First-principles data

crystal, space group, case, theory, V/N [Å³/atom], observed
GeHf6C6Sn, R3m, -, optB88-vdW, 17, -
Mn2Ga5, P4/mbm, -, PBEsol, 14, "volume = 15.19 Å³/atom (293 K, diffraction)"
CrMoAs2, Pmc21, at 12 GPa, CHGNet 0.3.0 (machine-learned potential), 14, -
Mg2MoInO6, R3, +2% biaxial strain in the (0001) plane, MACE-MPA-0 (machine-learned potential), 12, -
AgPtAu6, I4/mmm, +0.75% biaxial strain in the (110) plane, PET-OMat-S (machine-learned potential), 18, -
BaCaSr2Zn2Bi4, Cm, -, PET-OMat-S (machine-learned potential), 35, -
PbCd3S4, Pm, +2.25% biaxial strain in the (001) plane, LAK, 29, -
C5H5ClIAs, P21/m, at 2 GPa, HSE06+D3(BJ), 14, -
Ca2LaInS4, P2/m, +1.2% biaxial strain in the (001) plane, r2SCAN, 26, -
Ra2LaOsO6, Fm-3m, +2% biaxial strain in the (001) plane, r2SCAN, 17, -
Hf5N4, I4/m, -1.2% biaxial strain in the (110) plane, r2SCAN, 13, -
K4Ta3NbO12, Im-3m, -1% biaxial strain in the (111) plane, PBEsol, 13, -